Calculated properties

An ultrathin sheet of ordered ZrSe$_{1.5}$S$_{0.5}$ was studied in PBE, where its electron affinity equals 5.2 eV.
the hafnium zirconium tin selenide HfZrSnSe$_6$ (P3m1) (biaxial ε$_∥$ = +2%, (0001) plane) was studied in PBE0@PBE, where its calculated smallest direct gap equals 2.501 eV.
NbTi3Si2Ge2 (Pmmm) (+2.25% uniaxial strain along [010]) was studied in PBE (remark: doubtful: the k-mesh, or the interpolation on it, may be too coarse), where its density of states within about 0.2 eV of the Fermi level equals 0.607 states/eV per atom.
Experimentally, unstrained SrSi2 (P4132) has a volume of 23.26 Å³/atom (diffraction). Within PBEsol, alpha-SrSi$_2$ (biaxial ε$_∥$ = -4.5%, (111) plane) is found to have a volume of 21 Å³/atom.
Zr$_3$Si$_3$N$_8$ (P$\bar{6}$) was studied in PBEsol (remark: without LO-TO splitting), where its highest zone-center phonon equals 950 cm-1.
Experiment gives unstrained SiC (15R, R3m) a static permittivity of 9.7 (in the basal plane). 15R-SiC (R3m) (-1.2% biaxial strain in the (0001) plane) was studied in PBEsol, where its static dielectric constant equals 10.
Measurements on unstrained InAs (F-43m) find a shear modulus of 29.5 GPa (isotropic average of measured elastic constants) and a Young's modulus of 76 GPa (polycrystal). the indium arsenide InAs (P6$_3$mc) (in the InSb lattice) was studied in vdW-DF-C09 (remark: doubtful), where its shear modulus (Hill average) equals 19.08 GPa, its Young's modulus (Hill average) equals 41.62 GPa, its elastic constant C11 equals 44.52 GPa, its elastic constant C12 equals 6.58 GPa, its elastic constant C13 equals 0.39 GPa and its elastic constant C33 equals 48.72 GPa.
Within r²SCAN, ordered Ta$_{1.5}$Nb$_{0.5}$O$_5$ (Pmm2) is found to have a lattice constant a of 3.832 Å, a lattice constant b of 7.340 Å, a lattice constant c of 6.202 Å, a density of 7.575 g/cm³ and a mean distance to the nearest neighbour of 1.930 Å.
LaAgOS (P3m1) (at 0.5 GPa) was studied in HSE06, where its calculated band gap equals 1.1 eV.
Y$_2$ScBN$_4$ (Cm) was studied in PBEsol, where its density equals 3.891 g/cm³, its mean distance to the nearest neighbour equals 1.794 Å, its lattice constant a equals 11.32 Å, its lattice constant b equals 3.822 Å, its lattice constant c equals 6.721 Å and its β of the conventional cell equals 121.8 °.
Experiment gives SrSnO3 (Pnma) a volume of 13.07 Å³/atom (diffraction). cubic SrSnO$_3$ (Pm$\bar{3}$m) was studied in PBE, where its volume equals 14 Å³/atom.
Within PBEsol, the thallium aluminum telluride TlAlTe$_2$ (I4/mcm) is found to have a volume of 30 Å³/atom.
Within SevenNet-l3i5 (machine-learned potential), intermetallic PdNi$_6$In$_5$ (Imm2) (remark: without LO-TO splitting) is found to have a highest zone-center phonon of 252 cm-1.
the iron cobalt boride Fe$_5$Co$_3$B$_4$ (Cm) was studied in LDA, where its volume equals 8 Å³/atom.
Within LDA, the lithium copper chloride LiCuCl$_2$ (R$\bar{3}$m) (at a pressure of 12 GPa) is found to have an electron effective mass of 0.40 m_e.
When Sb2S3 (Pnma) is measured, the bulk modulus is 26.9 GPa. Within vdW-DF-cx, Sb2S3 (R-3m) is found to have a bulk modulus of 40 GPa.